## Co3Ge in Fm-3m
HSE06 results
density of electronic states g(E) within roughly 0.2 eV on either side of the Fermi level: 0.384 states/eV per atom
spin polarization ratio near the Fermi energy: -35.54 %
maximum spin magnetic moment on a single atom: 1.938 μ_B

## Mn2PtIn3 in P4/mmm
LAK results
density of electronic states g(E) within roughly 0.2 eV on either side of the Fermi level: 0.511 states/eV per atom
spin polarization ratio near the Fermi energy: -43.00 %
maximum spin magnetic moment on a single atom: 3.834 μ_B

## BaPdP in P63/mmc
r²SCAN results
density of electronic states g(E) within roughly 0.2 eV on either side of the Fermi level: 0.599 states/eV per atom

## MnFeGe in Pmmn, at 6 GPa
GGA-PBEsol results
density of electronic states g(E) within roughly 0.2 eV on either side of the Fermi level: 0.615 states/eV per atom
spin polarization ratio near the Fermi energy: -34.48 %
maximum spin magnetic moment on a single atom: 2.613 μ_B

## Sc3Rh4Zn in R-3m
GGA-PBEsol results
density of electronic states g(E) within roughly 0.2 eV on either side of the Fermi level: 0.299 states/eV per atom

## Ga2B2N3As in R3m
rev-vdW-DF2 results
density of electronic states g(E) within roughly 0.2 eV on either side of the Fermi level: 0.160 states/eV per atom

## V2CrMn3 in R-3m, same cell size and shape as Mo2CrMn3
r²SCAN results
density of electronic states g(E) within roughly 0.2 eV on either side of the Fermi level: 1.680 states/eV per atom

## ordered Hf0.25Ti0.75Si in Pmmm, [100] axis strained uniaxially by -1%
vdW-DF-cx results
density of electronic states g(E) within roughly 0.2 eV on either side of the Fermi level: 0.573 states/eV per atom

## SnReS4 in P2/m, same cell size and shape as SnReSe4
rev-vdW-DF2 results
density of electronic states g(E) within roughly 0.2 eV on either side of the Fermi level: 0.595 states/eV per atom
spin polarization ratio near the Fermi energy: 37.42 %
maximum spin magnetic moment on a single atom: 0.828 μ_B

## AgCu3Ga3 in I4mm, same cell size and shape as AgCu3Al3
AM05 results
remark: doubtful
density of electronic states g(E) within roughly 0.2 eV on either side of the Fermi level: 0.277 states/eV per atom

## Zn2AlO4 in I4/mmm
r²SCAN-L results
density of electronic states g(E) within roughly 0.2 eV on either side of the Fermi level: 0.744 states/eV per atom

## MnPd2In in Fm-3m, ε_biax = +2% in the (001) plane
GGA-PBEsol results
density of electronic states g(E) within roughly 0.2 eV on either side of the Fermi level: 0.512 states/eV per atom
average Fermi velocity: 6.398 10⁵ m/s
spin polarization ratio near the Fermi energy: -25.95 %
maximum spin magnetic moment on a single atom: 3.862 μ_B
magneto-crystalline anisotropy energy per atom (positive values indicate an easy axis): 0.031 meV atom⁻¹
magnetocrystalline anisotropy energy density (positive for an easy axis): 0.314 MJ/m³
observed: unstrained MnPd2In (Fm-3m): ordered moment = 4.3 μB (powder, for Mn, neutron diffraction)

## Hf5Ru in P4/mmm
r²SCAN results
density of electronic states g(E) within roughly 0.2 eV on either side of the Fermi level: 0.939 states/eV per atom

## Li2AgAuSb4 in P1
GGA-PBEsol results
density of electronic states g(E) within roughly 0.2 eV on either side of the Fermi level: 0.210 states/eV per atom

## TiSnSSe3, sheet
r²SCAN results
density of electronic states g(E) within roughly 0.2 eV on either side of the Fermi level: 0.182 states/eV per atom

## DySnO in P4/nmm
PBEsol+U results
remark: not the ground state
density of electronic states g(E) within roughly 0.2 eV on either side of the Fermi level: 0.205 states/eV per atom
spin polarization ratio near the Fermi energy: -2.14 %
maximum spin magnetic moment on a single atom: 4.938 μ_B

## Hf3Ta2N5 in C2/m, +2.4% biaxial strain in the (001) plane
GGA-PBEsol results
density of electronic states g(E) within roughly 0.2 eV on either side of the Fermi level: 0.311 states/eV per atom
E_strained − E_unstrained: 21.20 meV atom⁻¹
half-trace of the in-plane stress tensor (compression negative): 12.78 GPa

## HfMo5 in Cmmm
HSE06 results
density of electronic states g(E) within roughly 0.2 eV on either side of the Fermi level: 0.380 states/eV per atom
Hill-averaged shear modulus GH: 114.9 GPa
modulus of elasticity (Hill average): 298.1 GPa
νH: 0.297
longitudinal acoustic velocity (polycrystalline average): 5.943 km/s
S-wave velocity of the polycrystalline material: 3.193 km/s

## C1b MnPtSn
r²SCAN+SOC results
density of electronic states g(E) within roughly 0.2 eV on either side of the Fermi level: 0.524 states/eV per atom
maximum spin magnetic moment on a single atom: 4.008 μ_B
largest orbital moment magnitude on any atom: 0.012 μ_B
observed: ordered moment = 3.52 μB (cubic half-Heusler, for Mn, 2 K, powder neutron diffraction)

## NiAu in R-3m
GGA-PBEsol results
density of electronic states g(E) within roughly 0.2 eV on either side of the Fermi level: 1.298 states/eV per atom
average Fermi velocity: 2.901 10⁵ m/s
spin polarization ratio near the Fermi energy: -65.87 %
maximum spin magnetic moment on a single atom: 0.422 μ_B

## Co3Pd2 in P4/mmm
PBEsol+SOC results
density of electronic states g(E) within roughly 0.2 eV on either side of the Fermi level: 1.209 states/eV per atom
maximum spin magnetic moment on a single atom: 1.905 μ_B
largest orbital moment magnitude on any atom: 0.116 μ_B

## cubic SrVO3 in Pm-3m, strained +4.5% in shear between [110] and [001]
r²SCAN results
density of electronic states g(E) within roughly 0.2 eV on either side of the Fermi level: 0.293 states/eV per atom
spin polarization ratio near the Fermi energy: 92.27 %
maximum spin magnetic moment on a single atom: 0.882 μ_B
E_strained − E_unstrained: 9.003 meV atom⁻¹
shear stress: 5.681 GPa

## MoIr2Co in Amm2
GGA-PBEsol results
density of electronic states g(E) within roughly 0.2 eV on either side of the Fermi level: 0.733 states/eV per atom
spin polarization ratio near the Fermi energy: 2.56 %
Hill-averaged shear modulus GH: 178.0 GPa
modulus of elasticity (Hill average): 453.8 GPa
maximum spin magnetic moment on a single atom: 0.545 μ_B
νH: 0.275

## TlGeTe3 in P21/m, at 0.5 GPa
GGA-PBEsol results
remark: doubtful: the cells may differ in a second way, such as a distortion that only some of them made, so their differences needn't come from the stated change
density of electronic states g(E) within roughly 0.2 eV on either side of the Fermi level: 0.391 states/eV per atom

## L12 TiPd3, ε_biax = +1.2% in the (111) plane
TPSS results
remark: doubtful: the average over energy may be far from the value at the Fermi level itself, and can even change the other way
density of electronic states g(E) within roughly 0.2 eV on either side of the Fermi level: 0.590 states/eV per atom
average Fermi velocity: 2.034 10⁵ m/s

## Y2C electride in R-3m
HSE06 results
density of electronic states g(E) within roughly 0.2 eV on either side of the Fermi level: 0.463 states/eV per atom
average Fermi velocity: 3.973 10⁵ m/s

## YCu in Cmcm, same cell size and shape as YAu
LDA (VWN) results
density of electronic states g(E) within roughly 0.2 eV on either side of the Fermi level: 0.896 states/eV per atom
average Fermi velocity: 2.877 10⁵ m/s

## Sr2CoWO6 (strontium cobalt tungstate) in Fm-3m
GGA-PBEsol results
density of electronic states g(E) within roughly 0.2 eV on either side of the Fermi level: 0.430 states/eV per atom
spin polarization ratio near the Fermi energy: -96.37 %
maximum spin magnetic moment on a single atom: 2.591 μ_B
observed: Sr2CoWO6 (P21/c): ordered moment = 2.35 μB (powder, for Co, 4 K, neutron diffraction)

## EuNi2Ga in P63/mmc
r²SCAN results
density of electronic states g(E) within roughly 0.2 eV on either side of the Fermi level: 1.404 states/eV per atom
spin polarization ratio near the Fermi energy: 63.18 %
Hill-averaged shear modulus GH: 33.91 GPa
modulus of elasticity (Hill average): 88.10 GPa
elastic stiffness constant C11: 174.6 GPa
elastic stiffness constant C12: 73.30 GPa

## HfCuIr2Co2Al2 in P-4m2, ε_biax = -3% in the (001) plane
GGA-PBEsol results
density of electronic states g(E) within roughly 0.2 eV on either side of the Fermi level: 0.512 states/eV per atom
E_strained − E_unstrained: 13.02 meV atom⁻¹
half-trace of the in-plane stress tensor (compression negative): -4.275 GPa

## ordered Zr0.5Ti0.5N in C2/m, -4.5% strain along [100], no Poisson relaxation
r²SCAN results
density of electronic states g(E) within roughly 0.2 eV on either side of the Fermi level: 0.362 states/eV per atom
E_strained − E_unstrained: 34.27 meV atom⁻¹
stress along the uniaxial loading direction (positive for tension): -22.64 GPa

## Sc3CoAg2 in P4/mmm, +2.25% biaxial strain in the (001) plane
LAK results
density of electronic states g(E) within roughly 0.2 eV on either side of the Fermi level: 0.601 states/eV per atom
spin polarization ratio near the Fermi energy: 12.63 %
maximum spin magnetic moment on a single atom: 1.512 μ_B